Compound	Space group	System	Functional	Remark	Calculated smallest direct gap [eV]	experimental value
SnSi5	Imm2	-	HSE06@PBE	-	1.137	-
MgGeN2	R3m	(11-20) surface, 6.4 Å film	HSE06@PBE	-	2.167	MgGeN2 (Pna21): band gap = 4.28 eV (film, optical transmittance)
FeNiB2	P21/m	(010) surface, 7.5 Å film	DFT-LDA	doubtful: the gap is so narrow that the bands may be crossed or inverted	0.187	-
SnCdSSe	R3m	-	HSE06@PBE	-	0.817	-
InOCl	Pmmn	sheet, 1 layer	r2SCAN+rVV10	-	3.454	-
ZnSiPAs	Cc	(0 1 0) face, d_slab = 7.7 Å	HSE06@PBE	-	1.560	-
CsCNS	Pnma	(1 0 0) face, d_slab = 15.9 Å	revTPSS	-	4.587	-
beta-cristobalite SiO2	I-42d	(1 1 0) face, d_slab = 7.1 Å	HSEsol	-	5.365	bulk SiO2 (P42/mnm): optical gap = 8.75 eV (single crystal, 290 K, optical absorption threshold)
ordered Mg0.5Zn0.5O	R3m	(11-20) face, d_slab = 9.7 Å	RPBE	-	2.142	Mg0.5Zn0.5O (alloy, P63mc): band gap = 4.5 eV (film)
o-HfO2	Pca21	(1 0 0) face, d_slab = 13.2 Å	PW91	-	4.145	bulk HfO2 (monoclinic, P21/c): smallest direct gap = 5.61 eV (powder, 300 K, diffuse reflectance)
AlB2P3	P3m1	(11-20) face, d_slab = 3.4 Å	DFT (PBEsol)	-	1.483	-
ordered In0.5Ga0.5S0.5Se0.5	R3m	atomically thin sheet, thickness of 3 layers	HSE06@PBE	-	1.483	-
Ge5SiP6	Cm	sheet, 1 layer	PBE0@PBE	-	3.199	-
Ca2PbO4	Pbam	-	DFT (PBE)	-	1.803	-
ordered In0.5Ga0.5Se	C2/m	atomically thin sheet, thickness of 4 layers	HSE06@PBE	-	1.519	-
beta-GaAlO3	-	(1 0 0) face, d_slab = 17.7 Å	WC	-	2.855	GaAlO3 (alloy, R-3c): band gap = 6.45 eV (film, XPS energy-loss onset)